DFT results

| Formula | Symmetry | Theory | Calculated band gap [eV] | measured |
|---|---|---|---|---|
| fergusonite LaNbO4 | C2/c | DFT-HSE06 | 5.37 | band gap 4.35 eV (monoclinic fergusonite, powder, UV-vis diffuse reflectance) |
| β-beryllia | - | an optimally tuned hybrid | 10.98 | BeO (wurtzite, P63mc): band gap 10.5 eV (approximate value) |
| alpha-nitrogen(III) fluoride | - | DFT-HSE06 | 9.12 | - |
| lithium hexafluorostannate (Li2SnF6) | No. 162 | DFT-HSE06 | 7.83 | - |